Simulation summary

DFT (PBE) gives orthorhombic ordered Ga0.75Al0.25Sb [Amm2, No. 38] (remark: doubtful: it includes the strain energy of another functional's geometry) a formation enthalpy of -0.2 eV atom⁻¹.
PET-OMat-S (machine-learned potential) predicts that rhombohedral ordered Cd0.5Zn0.5Se0.5Te0.5 [R3m, No. 160] has an average volume per atom of 30 Å³ per atom.
MACE-MPA-0 (machine-learned potential) gives tetragonal ordered Hf0.5Ti0.5H2 [P4/mmm, No. 123] (1 + 1 superlattice) (remark: doubtful: it relaxed to a cell whose proportions differ from the given one's by over 8%) a formation enthalpy of -0.6 eV atom⁻¹.
r2SCAN meta-GGA gives NaLiBi2Te4 [I-4m2] (1 + 1 superlattice) (remark: doubtful) a direction-averaged hole mass mh (harmonic mean) of 0.615 mₑ.
MS2 predicts that CuAu-ordered GaInP2 [P-4m2] has a direction-averaged hole mass mh (harmonic mean) of 0.203 mₑ.
r2SCAN meta-GGA gives an ultrathin sheet of MoTe2 (two layers, turned 180°, Te over Mo) a CBM depth below vacuum of 3.9 eV.
PET-MAD-S 1.6 (machine-learned potential) gives In2GaAlSb2As2 [P-4m2] (4 + 4 superlattice) a bulk modulus B0 of 53 GPa.
WC gives orthorhombic HfVSiGe [Pmm2, No. 25] a DOS near EF (about ±0.4 eV) of 0.779 states/eV per atom.
SevenNet-0 (machine-learned potential) predicts that rhombohedral TeO3 [R-3c, No. 167] has an average volume per atom of 12 Å³ per atom. In experiments on it, the volume is 11.35 Å³/atom (diffraction).
HSE06 hybrid DFT predicts that an ultrathin sheet of CdBr2 has an ionization potential (IP) of 8.1 eV.
PBE+D3(BJ) predicts that an ultrathin sheet of ZrSeTe (two layers, parallel, Te over Se) has a length of lattice vector a of 3.749 Å, a mean nearest-neighbor separation of 2.762 Å, a thickness d from the bottommost to the topmost atom of 10.75 Å and a center-to-center interlayer distance of 7.196 Å.
SCAN predicts that a sheet of PtSeTe (two layers, parallel, Te over Te) (remark: doubtful) has a work function Φ of 5.2 eV.
PET-MAD-S 1.6 (machine-learned potential) gives tetragonal BaCdAsF [P4/nmm, No. 129] a formation enthalpy of -2.1 eV atom⁻¹.
HSE06 hybrid DFT predicts that an ultrathin sheet of PtSe2 (two layers, parallel, Se over Pt) has a calculated smallest direct gap of 1.694 eV.
PET-OMat-S (machine-learned potential) predicts that WCo2Al [P4/mmm] has a c11 of 370.9 GPa, a c12 of 90.77 GPa, a c13 of 171.1 GPa, a c33 of 240.2 GPa, a c44 of 101.7 GPa and a highest Γ-point phonon frequency of the simulation cell of 303.4 cm-1.
DFT (PBEsol) gives orthorhombic NbVO4 [Cmmm, No. 65] (1 + 1 superlattice) a magnetization M of 0.3 Bohr magnetons per atom.